Calculated properties

rock-salt YSb (space group Fm-3m) by the RPA on the bulk modulus (on r2SCAN's orbitals) → bulk modulus by the RPA 75 GPa [experiment: bulk modulus 58 GPa]
AlHf4N3 (space group P63/mmc) by the RPA on the bulk modulus (on r2SCAN's orbitals) → bulk modulus by the RPA 207 GPa
CuHg2GaS4 (space group I-4) by the RPA on the bulk modulus (on r2SCAN's orbitals) → bulk modulus by the RPA 72 GPa
LiY2GaO (space group P4/mmm) by the RPA on the bulk modulus (on r2SCAN's orbitals) → bulk modulus by the RPA 84.7 GPa
Ti8C5 (space group R-3m) by the RPA on the bulk modulus (on r2SCAN's orbitals) → bulk modulus by the RPA 177 GPa
MgCdO2 (space group R-3m) by the RPA on the bulk modulus (on r2SCAN's orbitals) → bulk modulus by the RPA 156 GPa
MAX-phase Ti2GaN by the RPA on the bulk modulus (on r2SCAN's orbitals) → bulk modulus by the RPA 171 GPa [experiment: bulk modulus 189 GPa (hexagonal, fit to compression data up to about 50 GPa)]
SrAuIn3 (space group I4mm) by the RPA on the bulk modulus (on r2SCAN's orbitals) → bulk modulus by the RPA 55 GPa
ZnBeTe2 (space group P-4m2) by the RPA on the bulk modulus (on r2SCAN's orbitals) → bulk modulus by the RPA 57.1 GPa
theta-dinickel silicide (space group P63/mmc) by the RPA on the bulk modulus (on r2SCAN's orbitals) → bulk modulus by the RPA 208 GPa [experiment: Ni2Si (orthorhombic Pbnm, Pnma): bulk modulus 147 GPa (x-ray diffraction)]
ilmenite-type MgGeO3 (space group R-3) by the RPA on the bulk modulus (on r2SCAN's orbitals) → bulk modulus by the RPA 193 GPa [experiment: bulk modulus 187 GPa (ilmenite)]
HgSO4 (mercuric sulfate) (space group F-43m) by the RPA on the bulk modulus (on r2SCAN's orbitals) → bulk modulus by the RPA 62 GPa